Formula; Symmetry; System; Theory; Remark; Result; experiment
fluorite-type CoSi2; Fm-3m; -; PET-OMat-S (machine-learned potential); -; mean atomic volume 12.8 Å³/atom; volume 12.87 Å³/atom (diffraction)
Mn₅CoO₈; C2/m, no. 12; -; r2SCAN; -; net magnetic moment μ 0.14 μ_B/atom; -
Ti₂NbMo₃; Cmmm, no. 65; biaxially strained by +2.4% in the (001) plane; MACE-MPA-0 (machine-learned potential); -; "strain energy 14.62 meV atom⁻¹; half-trace of the in-plane stress tensor (compression negative) 5.793 GPa"; -
GaInAsSb; R3m, no. 160; +3% [0001] uniaxial strain; PBEsol+D3(BJ); -; "strain energy 7.101 meV atom⁻¹; uniaxial stress σ (positive in tension) 2.902 GPa"; -
CdCuS₂; P3m1, no. 156; -; PET-OMat-S (machine-learned potential); without LO-TO splitting; ω_max(Γ) 305 cm^-1; -
silica; C2, no. 5; -; PBE+D3; -; mean atomic volume 17.0 Å³/atom; SiO2 (P3221): volume 12.55 Å³/atom (diffraction)
Pd₅GaAs; P4/mmm, no. 123; +1% [110] uniaxial strain; PBE; -; density of states N(E) averaged over approximately EF ± 0.2 eV 0.127 states/eV per atom; -
Ba₂TiSnO₆; P4/mmm, no. 123; (001)-plane biaxial strain: +3%, cell clamped out of plane; PBEsol0; -; calculated band-gap energy 3.64 eV; -
WMoSb₂Cl₂; P-6m2, no. 187; -; SCAN; -; density of states N(E) averaged over approximately EF ± 0.2 eV 0.582 states/eV per atom; -
PtMoSe₂Te₂; P3m1, no. 156; -; PBE+D3(BJ); -; "C33 58.39 GPa; C44 21.75 GPa; Voigt-Reuss-Hill Poisson ratio ν_VRH 0.255"; -
TiSnS₃Se; -; freestanding sheet, in-plane εxx = εyy = +2%; r2SCAN+rVV10; -; density of states N(E) averaged over approximately EF ± 0.2 eV 0.163 states/eV per atom; -
CuSe3; P4/mmm; -; PBE+D4; without LO-TO splitting; ω_max(Γ) 299 cm^-1; -
PbRuO₃; R3m, no. 160; -; PBEsol; not the ground state; net magnetic moment μ 0.31 μ_B/atom; -
MoSeTe; P6₃mc, no. 186; -; LDA; doubtful: it includes the strain energy of another functional's geometry; ΔHf -0.48 eV per atom; -
LaCo4C; P6/mmm; -; PBE; -; net magnetic moment μ 0.46 μ_B/atom; -
Au₂BrI; Amm2, no. 38; biaxially strained by -1% in the (010) plane; PBE+D3(BJ); -; "Fermi-level density of states 0.082 states/eV per atom; half-trace of the in-plane stress tensor (compression negative) -1.315 GPa"; -